{"compound": "BaMgS2", "space_group": "Pnma", "method": "DFT (PBEsol)", "V/N [Å³/atom]": 25.3}
{"compound": "GaB3P4", "space_group": "Amm2", "method": "r²SCAN-L", "V/N [Å³/atom]": 14.5}
{"compound": "BP", "space_group": "P6_3/mmc", "lab value": "BP (F-43m): volume = 11.68 Å³/atom (diffraction)", "method": "r²SCAN+rVV10", "V/N [Å³/atom]": 17.5}
{"compound": "Mo2Mn2VCo", "space_group": "C2/m", "method": "hybrid DFT (HSE06)", "V/N [Å³/atom]": 12.3}
{"compound": "ZrRuRh2", "space_group": "P4/mmm", "method": "DFT (r2SCAN)", "V/N [Å³/atom]": 15.2}
{"compound": "Ta3Pd2", "space_group": "I4/mmm", "method": "DFT (r2SCAN)", "V/N [Å³/atom]": 16.8}
{"compound": "Mg3PdAl", "space_group": "Pmmn", "method": "DFT (PBEsol)", "V/N [Å³/atom]": 19.1}
{"compound": "ZrCo4Ge6", "space_group": "I-42m", "method": "SevenNet-l3i5 (machine-learned potential)", "V/N [Å³/atom]": 15.2}
{"compound": "Pt8CuAg3Ga4", "space_group": "Immm", "method": "PET-OMAD-S (machine-learned potential)", "V/N [Å³/atom]": 14.7}
{"compound": "K2ScSbTe4", "space_group": "P2/m", "method": "hybrid DFT (HSE06)", "V/N [Å³/atom]": 34.1}
{"compound": "K3RbCu2Au2Cl4Br8", "space_group": "P-4m2", "method": "DFT (r2SCAN)", "V/N [Å³/atom]": 29.5}
{"compound": "LaScTiIr2", "space_group": "I-4m2", "method": "MACE-MPA-0 (machine-learned potential)", "V/N [Å³/atom]": 21.3}